Simulation summary

Q: What does r2SCAN+D3(BJ)-ATM give for HfVO₄ (P2/c) (remark: doubtful: it includes the strain energy of another functional's geometry)?
A: The E_form is -3.22 eV/atom.

Q: What does r2SCAN meta-GGA give for a GaAl₄N₅(100) slab (I-4) (film 10.4 angstroms in thickness)?
A: The surface formation energy is 4.35 J/m^2.

Task: estimate the r2SCAN meta-GGA result for Rb₂MgZnAu₂Te₄ (C222).
Answer: directionally averaged hole effective mass (harmonic mean) 0.639 m₀ and enthalpy of mixing ΔH_mix from the Cmme end members RbMgAuTe₂ and RbZnAuTe₂ -0.310 meV per atom

Q: What does PBEsol+SOC give for a neutral tin vacancy in NaBaAgSnS₄ (I-4) (calculated in a cell of 32 atoms)?
A: The total magnetic moment per cell is 3.946 μB, the largest atomic spin magnetic moment is 0.280 μB and the largest single-atom μ_orb (magnitude) is 0.041 μB.

Q: What does r2SCAN+D3(BJ) give for Te₄O₉ (R-3)?
A: The unit-cell edge length a is 9.314 Å and the c-axis length is 14.49 Å.
Measurements on it find a = 9.32, c = 14.486 Å (diffraction).

Task: estimate the r2SCAN+rVV10 result for Ti₃Pt₂NiSi₃ (P3m1).
Answer: calculated VBM–CBM gap 1.02 eV

Q: What does r2SCAN meta-GGA give for a K₂N₂Cl(010) slab (C2/m) (film 10.5 angstroms in thickness)?
A: The surface formation energy is 0.28 J/m^2.

Task: estimate the vdW-DF2 result for Br substituting for S (site 5 of 5) in Sn4S5SeTe2 (Pm) (1 in 10) (remark: doubtful: it includes the strain energy of another functional's geometry).
Answer: ΔE_sub -0.71 eV

Task: estimate the PET-MAD-S 1.6 (machine-learned potential) result for FrLiZnPo₂ (I-4m2).
Answer: E_form -0.81 eV/atom

Task: estimate the rev-vdW-DF2 result for a nanosheet of Sn₂InSbTe₅ (P2₁) (2 ML) (remark: doubtful: differences from other cells or methods may come from unequal k-meshes, smearings or other settings).
Answer: directionally averaged hole effective mass (harmonic mean) 0.225 m₀

Q: What does r2SCAN+SOC give for molybdenum at the vanadium position in Y₂VIr₃ (R-3m) (sublattice concentration 1/4)?
A: The D(E) averaged from about 0.4 eV below to about 0.4 eV above E_F is 0.563 states/eV per atom.

Task: estimate the r2SCAN meta-GGA result for a neutral Mg-on-In antisite (site 2 of 2) in MgIn2VO6 (R3) (40-atom cell).
Answer: mean outward NN displacement Δr around the defect -0.041 Å and largest displacement of a host atom 0.145 Å

Q: What does r2SCAN meta-GGA give for Al₄InGaP₄As₂ (Cm)?
A: The E_form is -0.61 eV/atom.

Task: estimate the DFT (PBEsol) result for Pd₂Al (Pnma).
Answer: E_form -0.84 eV/atom

Q: What does r2SCAN+rVV10 give for carbon at the nitrogen position (site 2 of 4) in Ga₆AlN₇ (I-4m2) (dopant: C, 14.3%) (remark: doubtful)?
A: The total magnetic moment per cell is 0.429 μB and the largest atomic spin magnetic moment is 0.284 μB.

Task: estimate the r2SCAN meta-GGA result for a neutral W interstitial in SrW4O12 (Im-3m) (34-atom cell, from the pure elements) (remark: doubtful: the cell's symmetry or starting geometry may have kept it from a lower structure).
Answer: defect formation enthalpy ΔH_f 5.71 eV